Calculated properties

CsTaOBrCl₃ (P1, No. 1) / PET-OMAD-S (machine-learned potential) / volume per atom 29 A^3/atom
BaZnOSe (P3m1) / DFT-PBEsol / volume per atom 22 A^3/atom
NaAlSe₂ (I4̄2d, No. 122) / PET-MAD-S 1.6 (machine-learned potential) / volume per atom 26 A^3/atom; vs experimental value: NaAlSe2 (C2/c): volume 24.88 Å³/atom (diffraction)
ordered In₀.₇₅Al₀.₂₅P₀.₇₅As₀.₂₅ (Amm2, No. 38) / SevenNet-0 (machine-learned potential) / volume per atom 26 A^3/atom
Ag₂HgGeSe₃Te (Cm, No. 8), at a pressure of 4 GPa / HSE12 / volume per atom 26 A^3/atom
MoPt₃ (Pmmm, No. 47) / DFT-PBEsol / volume per atom 15 A^3/atom
Cu₃Te₂ (P3̄m1, No. 164) / PET-OMAD-S (machine-learned potential) / volume per atom 19 A^3/atom
antimony(III) phosphate (SbPO₄) (Cmcm, No. 63) / DFT-r2SCAN / volume per atom 14 A^3/atom
SrScAgS3 (Cmcm) / r2SCANh / volume per atom 21 A^3/atom
Mo₂NbIr (P4₂/mmc, No. 131) / r2SCAN+SOC / volume per atom 16 A^3/atom
AgAlSnTe4 (I-4) / r2SCAN+rVV10 / volume per atom 33 A^3/atom
cadmium orthostannate (Cd₂SnO₄) (Pbam, No. 55) / DFT-r2SCAN / volume per atom 13 A^3/atom; vs experimental value: volume 12.51 Å³/atom (diffraction)
Li₂IrIn (F4̄3m, No. 216) / DFT-HSE06 / volume per atom 15 A^3/atom; vs experimental value: Li2IrIn (Fm-3m): volume 17.01 Å³/atom (diffraction)
stannite CCdTS, [100] axis strained uniaxially by +1.2% / DFT-PBEsol / volume per atom 21 A^3/atom
lead monoxide (PbO) (I4/m, No. 87) / rVV10 / volume per atom 23 A^3/atom; vs experimental value: PbO (P4/nmm): volume 19.63 Å³/atom (78 K, diffraction)
PdNi3Si4 (Amm2), -2% biaxial strain in the (100) plane / r2SCAN+rVV10 / volume per atom 12 A^3/atom
CaIrRuGe₂ (I4̄m2, No. 119) / revTPSS / volume per atom 18 A^3/atom
Ti2Ge (P-62m) / DFT-PBEsol / volume per atom 16 A^3/atom
InGaN2 (P3m1), at 1.5 GPa / B1WC / volume per atom 13 A^3/atom
4H-tin(IV) sulfide (P6₃mc, No. 186), [112̄0] axis strained uniaxially by -3.6% / rev-vdW-DF2 / volume per atom 23 A^3/atom
HfFeNiSi₂ (I4̄m2, No. 119) / r2SCAN+SOC / volume per atom 13 A^3/atom
YSi2 (Fddd) / DFT-HSE06 / volume per atom 19 A^3/atom; vs experimental value: YSi2 (P6/mmm): volume 17.71 Å³/atom (diffraction)
SrSiAs₂ (I4̄2d, No. 122) / DFT-PBEsol / volume per atom 25 A^3/atom
ordered Ge₀.₁Si₀.₉ (I4̄, No. 82) / PET-OMAD-S (machine-learned potential) / volume per atom 20 A^3/atom
Ca2SrBr6 (P-62m) / DFT-r2SCAN / volume per atom 29 A^3/atom
Ga₃P₂Sb (Cm, No. 8) / CHGNet 0.3.0 (machine-learned potential) / volume per atom 23 A^3/atom
ordered ZnS₀.₅Se₀.₂₅Te₀.₂₅ (I4̄2m, No. 121) / DFT-HSE06 / volume per atom 23 A^3/atom
Zr₄RhGe (I422, No. 97) / DFT (LDA) / volume per atom 19 A^3/atom
CuAlSnTe₄ (I4̄, No. 82) / DFT-HSE06 / volume per atom 32 A^3/atom
AgAl₄Si (P4/mmm, No. 123) / SCAN+rVV10 / volume per atom 18 A^3/atom
AgNCO (R3̄, No. 148), at a pressure of 4 GPa / r2SCAN+SOC / volume per atom 15 A^3/atom; vs experimental value: AgNCO (R-3) at ambient pressure: volume 16.27 Å³/atom (diffraction)
BaPdRhGe₂ (I4̄m2, No. 119) / DFT-r2SCAN / volume per atom 22 A^3/atom